Calculated properties

TiMoSe₂ (P-3m1)
functional: PET-OMat-S (machine-learned potential)
c44: 129.9 GPa
Voigt-Reuss-Hill Poisson ratio ν_VRH: 0.279
aggregate compressional wave velocity V_P: 5.480 km/s
isotropic aggregate V_S: 3.035 km/s
Debye temperature from elastic wave velocities: 392.1 K

LiIO₃ (P6₃), +2% [0001] uniaxial strain
functional: DFT (PBEsol)
energy relative to the unstrained structure: 0.643 meV per atom
uniaxial stress (tension positive): 1.137 GPa

ordered W₀.₅Mo₀.₅O₃ (P2₁/m)
functional: DFT-LDA
m_e*: 0.48 mₑ

InGaN2 (P3m1), +1% biaxial strain in the (0001) plane
functional: GFN1-xTB (tight binding)
remark: without LO-TO splitting
highest-frequency Γ mode without LO–TO splitting: 461 cm-1

ordered SrHf₀.₅Zr₀.₅O₃ (P4/mmm)
functional: DFT (PBE)
volume: 14 Å³ per atom

Ga₂B₂N₃P (Cm)
functional: DFT (PBE)
ΔE_f: -0.3 eV/atom

Fe₂CoPt₃Ni₂ (Pmm2), +4.5% [001]/[010] shear strain
functional: EAM (force field)
energy relative to the unstrained structure: 6.750 meV per atom
stress in shear: 3.954 GPa

CuVOTe (P4/nmm), under biaxial strain of -0.5% in the (001) plane
functional: DFT (PBEsol)
lattice strain Δd/d_0 of the (001) planes: 0.344 %

C40 VSi₂ (P6₄22)
functional: DFT (PBEsol)
computed electronic band gap: 0.0 eV
measured: band gap 0 eV (a metal, no gap)

ZnLa₂O₄ (I4/mmm), +3.38% [110]/[001] shear strain
functional: DFT (PBEsol)
energy relative to the unstrained structure: 2.598 meV per atom
stress in shear: 1.894 GPa

Ge₂Sn₉C (P3m1)
functional: PET-MAD-S 1.6 (machine-learned potential)
bulk modulus B: 48 GPa

SiPbN2F2 (Cmmm), at 5 GPa
functional: DFT (PBEsol)
remark: doubtful
shortest bond length from Pb to its first coordination sphere: 2.000 angstrom
longest center-to-vertex distance in the Pb coordination polyhedron: 2.000 angstrom

Ge₁₁C (P3m1), (0001) plane strained biaxially by +1.6%, remaining dimensions unchanged
functional: PET-OMat-S (machine-learned potential)
energy relative to the unstrained structure: 5.299 meV per atom
half-trace of the in-plane stress tensor (compression negative): 2.327 GPa

face-centered cubic Al, under 3 GPa
functional: DFT (PBE)
volume: 16 Å³ per atom
measured: Al (Fm-3m) at ambient pressure: volume 16.60 Å³/atom (diffraction)

Yb (P63/mmc)
functional: DFT-LDA
remark: doubtful
mean density of states in a window of roughly ±0.2 eV centred on E_F: 0.819 states/eV per atom

W₂MoN₃ (Amm2)
functional: MACE-MPA-0 (machine-learned potential)
bulk modulus B: 455 GPa